Calculated properties

crystal & space group & system & method & remark & result & experiment \\
\hline
barium zirconium titanium oxide Ba$_{3}$ZrTi$_{2}$O$_{9}$ & P$\bar{3}$m1 & - & PBEsol & without LO-TO splitting & ω$_{max}$(Γ) 771 1/cm & - \\
ScGeIO$_{6}$ & P312 & - & mBJ & doubtful & harmonic mean of the directional hole effective masses 0.708 m_e & - \\
ZrNbMo$_{4}$ intermetallic & P$\bar{3}$m1 & - & r2SCAN & - & lowest optical-branch frequency at the BZ center (negative for an imaginary mode) 160.4 1/cm & - \\
SnHfSi2O8 & P2/m & - & N12 & - & harmonic mean of the directional hole effective masses 1.606 m_e & - \\
tantalum fluoride TaF$_{4}$ & I4/mmm & ε$_{biax}$ = -2% in the (001) plane & LDA & - & DOS within ~0.2 eV of E$_{F}$ 0.518 states/eV per atom; elastic strain energy 14.94 meV atom⁻¹; avg. in-plane stress (+ = tension) -9.456 GPa & - \\
lead oxide PbO$_{2}$ & C2/m & at a pressure of 6 GPa & SevenNet-0 (machine-learned potential) & without LO-TO splitting & ω$_{max}$(Γ) 627 1/cm & PbO2 (P42/mnm) at ambient pressure: highest zone-centre phonon 653 cm⁻¹ (Raman) \\
rubidium potassium oxide RbKO & P4$_{2}$/mmc & - & HSE06 & - & theoretical minimum vertical band gap 2.850 eV & - \\
ZrTi$_{3}$Mo$_{6}$Cr$_{2}$ intermetallic & R3m & - & MACE-MPA-0 (machine-learned potential) & - & bulk elastic modulus 180 GPa & - \\
yttrium iridium copper carbide Y$_{2}$IrCuC & P4/mmm & lattice fixed to that of Y$_{2}$IrAuC & r2SCAN+SOC & - & DOS within ~0.2 eV of E$_{F}$ 0.296 states/eV per atom & - \\
Rh$_{4}$SiP & R$\bar{3}$m & - & r2SCAN & - & DOS within ~0.2 eV of E$_{F}$ 0.449 states/eV per atom; intraband plasma frequency ω$_{p}$ (isotropic average) 7.143 eV; intraband plasma energy for polarisation parallel to the basal plane 7.031 eV; free-carrier plasma energy in the c direction 7.361 eV; mean ρ$_{0}$ × λ over crystal directions 7.649 10⁻¹⁶ Ω m²; basal-plane ρλ 7.900 10⁻¹⁶ Ω m² & - \\
Al3B3P4As2 & P3m1 & - & PBEsol & without LO-TO splitting & ω$_{max}$(Γ) 743 1/cm & - \\
Ga$_{2}$STe$_{2}$ & Imm2 & - & r2SCAN & without LO-TO splitting & ω$_{max}$(Γ) 370 1/cm & - \\